Computed values

Within DFT-HSE06, Sc₄Sb₃Se (Cmmm) is found to have a calculated bandgap energy of 0.00 eV.

Within MACE-MPA-0 (machine-learned potential), AlBNP (Pmc21) is found to have a volume per atom of 12.0 A^3/atom.

ZrZn₂ (P6̄2m) was studied in DFT-r2SCAN, where its density ρ equals 7.304 g/cm³, its mean nearest-neighbor separation equals 2.650 angstrom, its lattice parameter a equals 7.184 angstrom, its c-axis length equals 3.388 angstrom and its mean distance between the zirconium site and the 11 closest atoms equals 2.912 angstrom. When ZrZn2 (cubic, Fd-3m) is measured, the density is 7.16 g/cm³.

Within DFT-PBEsol, Li₂Al (Cmcm) is found to have a lowest zone-centre optic mode frequency (negative when imaginary) of 109.1 cm⁻¹.

Within r²SCAN+rVV10, CuSiO₃ (copper(II) metasilicate) (Pmma) (remark: not the ground state) is found to have a volume per atom of 11.2 A^3/atom. Experimentally, CuSiO3 (R-3) has a volume of 15.50 Å³/atom (diffraction).

Within HISS, ZnNi₂Si₂ (I4/mmm) is found to have an electronic density of states near the Fermi level (within about 0.2 eV) of 0.312 states/eV per atom.

Within DFT-r2SCAN, kesterite MgCu₂SnSe₄ (remark: doubtful: the gap is so narrow that the bands may be inverted) is found to have a direction-averaged hole mass mh (harmonic mean) of 0.222 m0.

Within DD-RSH-CAM, NbFeP (F4̄3m) (keeping the NbFeAs lattice) is found to have a maximum local spin moment of 0.001 μ_B.

Within DFT-r2SCAN, Na4Be4AsP3 (Imm2) is found to have a total (electronic + ionic) dielectric constant of 10.4.

BaRh2Sn (R-3m) was studied in DFT-PBEsol, where its volume per atom equals 24.5 A^3/atom.

Within DFT-r2SCAN, Mn₃Ge (I4/mmm) (remark: not the ground state; doubtful: it relaxed to a cell whose proportions differ from the given one's by over 8%) is found to have a lowest zone-centre optic mode frequency (negative when imaginary) of 158.0 cm⁻¹.

Within PET-OMat-S (machine-learned potential), Sc2Zr2FeRuCo2 (I4mm) is found to have a ΔEf of -0.38 eV/atom.

Within DFT-r2SCAN, Y₂TaNbSi₂ (P4̄m2) is found to have a ΔEf of -0.68 eV/atom.

Within DFT-PBEsol, TiVMo₂O₆ (R3) (+3.6% biaxial strain in (0001), no Poisson relaxation) (remark: doubtful: it relaxed to a cell whose proportions differ from the given one's by over 8%) is found to have a calculated bandgap energy of 0.00 eV.

Within PET-MAD-S 1.6 (machine-learned potential), BaTi₂O₅ (BT2) (Pmmn) (remark: without LO-TO splitting) is found to have a highest optical phonon frequency at Γ of 889 cm⁻¹. Measurements on BaTi2O5 (C2) find a highest zone-centre phonon of 881.5 cm⁻¹ (confocal Raman).

K₂NaLiS₂ (P4̄m2) was studied in DFT-PBEsol, where its elastic constant C33 equals 43.89 GPa, its elastic constant C44 equals 13.87 GPa, its Poisson's ratio (Hill) equals 0.273, its polycrystalline longitudinal elastic wave velocity vl equals 4.880 km s⁻¹, its S-wave velocity of the polycrystalline material equals 2.727 km s⁻¹ and its ΘD (elastic) equals 316.2 K.